When the magnesium titanium nitride MgTi3N4 [Cmmm] is calculated with r2SCAN, for the best-conducting or the mean polarisation (remark: above a zero of ε1 at 1.88 eV that is too damped to count), the energy of the lowest-lying plasmon mode for the most conducting or the mean polarization is 11.71 eV.
When the niobium nitride Nb2N3 [P-4m2] is calculated with GGA-PBEsol, the smallest principal value of the phonon-limited resistivity tensor at 300 K is 34.85 μΩ·cm, the ρ_max/ρ_min over crystal directions is 3.58, the phonon contribution to the electrical resistivity at 77 K (Ziman formula) is 3.36 μΩ·cm, the relative temperature coefficient of the electron-phonon resistivity, d(ln ρ)/dT, at 300 K is 0.446 % per K, the τ_Drude(300 K) is 7.8 fs and the ħω_p (PBEsol) is 3.70 eV.
When Ti2Mo3S10 [P3m1] is calculated with r²SCAN (remark: only rough, in a semimetal), the second-highest principal plasma energy divided by the highest is 1.
When Na2PdAs2 [Cmcm] is calculated with r2SCAN, of the electrons alone, at long wavelengths, the refraction index is 3.528 and the birefringence Δn is 0.930.
We ran r²SCAN on CaYH4 [P4/mmm] and found that its theoretical density is 2.99 g/cc, its signed distance to the hull of all other phases (positive above) is 34 meV per atom, its cohesive energy per atom is 3.29 eV/atom and its density of states at the Fermi level is 0.25 per eV per atom.
We ran r²SCAN on K4Nb3SbO12 [R3m] and found that its magnetic moment is 0.00 Bohr magnetons per atom.
We ran r2SCAN, for the best-conducting or the mean polarisation on the strontium platinum germanide SrPtGe [Pnma] and found that its energy of the lowest-lying plasmon mode for the most conducting or the mean polarization is 13.49 eV.
We ran GGA-PBEsol on the lanthanum aluminum iodide La2Al2I [P63/mmc] and found that its smallest principal value of the phonon-limited resistivity tensor at 300 K is 23.65 μΩ·cm, its ρ_max/ρ_min over crystal directions is 4.71, its phonon contribution to the electrical resistivity at 77 K (Ziman formula) is 5.90 μΩ·cm, its relative temperature coefficient of the electron-phonon resistivity, d(ln ρ)/dT, at 300 K is 0.35 % per K, its τ_Drude(300 K) is 19.1 fs and its ħω_p (PBEsol) is 2.83 eV.
We ran GGA-PBEsol on the calcium magnesium boride CaMg3B4 [P-6m2] (wavelength: 633, thickness: 10) and found that its red–green coordinate a* is 3, its b* color value (+ yellow, − blue) is 2, its C* is 4, its solar absorption efficiency of a flat surface is 35 %, its daylight transmittance at a film thickness of 10 nm is 22 % and its width of the energy window where the principal components of Re ε differ in sign is 0.42 eV.
We ran the Bethe-Salpeter equation (on r2SCAN's bands, from G0W0's gap) on Na2LiBe2F7 [P-421m] (gap: G0W0) and found that its computed first bright exciton energy (based on the G0W0 gap) is 10.79 eV.
We ran a calculation of masses (PBEsol's bands fitted to HSE06's, without spin-orbit coupling) on K2RhInH6 [Fm-3m] (carriers: electrons) and found that its min[E_CB2(k) − E_CB1(k)] for k near the CBM (HSE06) is 0.00 eV.
We ran r²SCAN on the yttrium cobalt phosphide YCo4P3 [P4/mmm] and found that its theoretical density is 6.80 g/cc, its signed distance to the hull of all other phases (positive above) is 45 meV per atom, its cohesive energy per atom is 4.92 eV/atom and its density of states at the Fermi level is 0.63 per eV per atom.
When K2PdC2 [Immm] is calculated with r²SCAN, the magnetic moment is 0.00 Bohr magnetons per atom.
We ran HSE06 on potassium pentafluoroaluminate [P4/mmm] and found that its computed direct band gap is 8.82 eV.
When K2Hf(BO3)2 [R-3m] is calculated with r²SCAN, the magnetic moment is 0.00 Bohr magnetons per atom.
We ran r2SCAN+rVV10 on chalcopyrite GaInP2 (remark: without LO-TO splitting) and found that its maximum zone-center phonon frequency (no LO-TO splitting) is 377 1/cm. Experimentally, GaInP2 (alloy, F-43m) has a highest zone-centre phonon of 372 cm⁻¹ (infrared transmission).
When K3LiBe2F8 [P-3m1] is calculated with r²SCAN, the formation energy from the elements is -3.33 eV/atom.
We ran GGA-PBEsol on MoReBe4 [F-43m] and found that its logarithmic average phonon frequency ω_log is 28.7 meV and its electron–phonon coupling constant times mean square phonon energy is 279 meV².
When the calcium palladium hydride Ca2PdH5 [I4mm] is calculated with r²SCAN, the formation energy from the elements is -0.56 eV/atom.
When K4Ga3AlSi4O16 [I-4] is calculated with GGA-PBEsol, the theoretical density is 2.96 g/cc.
When Li2Tl2SiTe4 [Ibam] is calculated with r2SCAN+rVV10, the magnetic moment is 0.00 Bohr magnetons per atom.
When KZn(SO4)Cl [P21] is calculated with r²SCAN, the computed E_g is 5.41 eV.
When Mn3SnH [Pm-3m] is calculated with r²SCAN, the volume per atom is 13.0 Å^3/atom.
We ran r2SCAN+rVV10 on BeN3Br [C2/m] and found that its formation energy from the elements is -0.26 eV/atom.